Computed values

According to HSE06 defect energies in mass-action equilibrium, CuScO2 doped to 10^20.4 cm⁻³ with calcium and prepared at a growth temperature of 950 °C, a copper share of 1 and an anion share of 0.6 (remark: in holes, at the solubility limit) has a log10 of the doping limit per cm³ of 18.79.

According to PBE, B33 HfPt has a volume of 19.0 Å³ per atom. When HfPt (Pm-3m) is measured, the volume is 16.85 Å³/atom (diffraction).

According to r2SCAN, CmZnAsO (P4/nmm) has an elongation of the equilibrium shape of 1, a flatness of the equilibrium shape of 1.25, a mean surface energy of the equilibrium shape of 0.73 J/m² and a formation energy of a 5 nm particle of -1.808 eV per atom.

According to r2SCAN+U, K4FeCrO8 (Cm) (remark: the magnetic order is undecided) has a net moment of 0.00 μB per atom.

According to r2SCAN, the BaNi2As2 (001) surface (P4/mmm) (another cut) has a surface energy of 1.03 J/m².

At the PBE level, silver deposited on the (100) surface of palladium at 425 K and 100 monolayers per second shows a descent barrier of 0.468 eV.

According to r2SCAN+rVV10, TlSbF8 (P21) has a density of 4.68 g/cm³ and a cohesive energy of 3.50 eV/atom.

At the r2SCAN level, NdRu3B2 (P6/mmm) shows a volume of 13.4 Å³ per atom. Measurements on it find a volume of 13.32 Å³/atom (diffraction).

At the r2SCAN level, Ba2RhTaO6 (Fm-3m) shows a density of 8.18 g/cm³ and a cohesive energy of 6.19 eV/atom.

According to r2SCAN+rVV10, the (100) surface of ZnMo3S4 (P1) has a surface energy of 0.57 J/m².

According to r2SCAN, Na2SnTeO6 (P6322) has a volume of 13.4 Å³ per atom. Measurements on Na2SnTeO6 (P21/c) find a volume of 11.35 Å³/atom (diffraction).

According to r2SCAN, Cs2HfF6 (P-3m1) has a density of 5.27 g/cm³, an energy above competing phases of -43 meV/atom and a cohesive energy of 5.16 eV/atom.

According to VASP (PBEsol, Makov-Payne), threefold-coordinated F next to Ge in ZrO2 at Δμ(O) = −3 eV (remark: Fermi level 2 eV below the conduction edge) has a formation energy of -0.223 eV.

According to r2SCAN, Ba2Rh3Ga (R-3m) has an energy of formation of -0.39 eV per atom.

According to r2SCAN, ScAuSi (P-6m2) has a density of 8.46 g/cm³, an energy above competing phases of -58 meV/atom, a cohesive energy of 4.84 eV/atom and a states at Fermi level of 0.12 per eV per atom.

At the HSE06 level, CsMgH3 (R-3m) shows a computed least direct gap of 4.27 eV.